DFT results

formula & space group & system & functional & remark & result & experiment \\
\hline
scandium iron silicide (ScFeSi) & #62 & - & r²SCAN & - & density of electronic states g(E) within roughly 0.4 eV on either side of the Fermi level 0.948 states/eV per atom & - \\
La$_{2}$Co$_{2}$ZnCd intermetallic & #164 & - & HSE06 & doubtful: a missing or small moment may come from starting with too little spin, or none & density of electronic states g(E) within roughly 0.4 eV on either side of the Fermi level 0.622 states/eV per atom & - \\
AgPSe & #62 & +1.6% (001) biaxial strain & PBEsol & - & density of electronic states g(E) within roughly 0.4 eV on either side of the Fermi level 0.188 states/eV per atom; elastic strain energy 2.229 meV per atom; mean in-plane normal stress in the tension-positive convention 1.022 GPa & - \\
Ti$_{4}$CoNiAl$_{5}$ intermetallic & #6 & -1% (010) biaxial strain & r²SCAN & - & density of electronic states g(E) within roughly 0.4 eV on either side of the Fermi level 0.543 states/eV per atom; elastic strain energy 2.418 meV per atom; mean in-plane normal stress in the tension-positive convention -2.611 GPa & - \\
lead tin zinc telluride (Pb$_{3}$SnZn$_{2}$Te$_{6}$) & #156 & - & HSE06 & - & density of electronic states g(E) within roughly 0.4 eV on either side of the Fermi level 0.108 states/eV per atom & - \\
Li2CaY3S6 & C2/m & - & LDA & - & density of electronic states g(E) within roughly 0.4 eV on either side of the Fermi level 0.231 states/eV per atom & - \\
vanadium molybdenum niobium oxide (VMo$_{2}$NbO$_{8}$) & #10 & - & r2SCAN+rVV10 & - & density of electronic states g(E) within roughly 0.4 eV on either side of the Fermi level 0.568 states/eV per atom & - \\
Fe$_{2}$Co$_{2}$Al$_{7}$ intermetallic & #12 & - & LDA+SOC & - & density of electronic states g(E) within roughly 0.4 eV on either side of the Fermi level 0.685 states/eV per atom; maximum spin magnetic moment on a single atom 0.844 μ_B; max. abs. orbital moment on a single atom 0.030 μ_B & - \\
gold tin bismuth antimonide (Au$_{6}$Sn$_{2}$Bi$_{3}$Sb) & #38 & uniaxial strain ∥ [001]: -1.6% & PBEsol & - & density of electronic states g(E) within roughly 0.4 eV on either side of the Fermi level 0.448 states/eV per atom; elastic strain energy 3.395 meV per atom; uniaxial stress (+ tensile, − compressive) -2.945 GPa & - \\
ZnV2O4 & I41/amd & +3% biaxial strain in the (100) plane, other dimensions held & PBEsol & - & density of electronic states g(E) within roughly 0.4 eV on either side of the Fermi level 0.675 states/eV per atom; maximum spin magnetic moment on a single atom 1.619 μ_B; elastic strain energy 23.06 meV per atom; mean in-plane normal stress in the tension-positive convention 11.65 GPa & unstrained ZnV2O4 (I41/amd): ordered moment = 0.65 μB (for V, 1.8 K, neutron powder diffraction) \\
In$_{4}$GaAlN$_{3}$As$_{3}$ & #8 & - & r²SCAN & - & density of electronic states g(E) within roughly 0.4 eV on either side of the Fermi level 0.144 states/eV per atom & - \\
MnAu intermetallic & #123 & keeping the MnPd lattice & r2SCAN+rVV10 & - & density of electronic states g(E) within roughly 0.4 eV on either side of the Fermi level 0.470 states/eV per atom; maximum spin magnetic moment on a single atom 4.076 μ_B; μ$_{orb}$ of the most magnetic element -0.002 μ_B & unstrained MnAu (body-centred tetragonal, c/a < 1, P4/mmm): ordered moment = 4.2 μB (for Mn) \\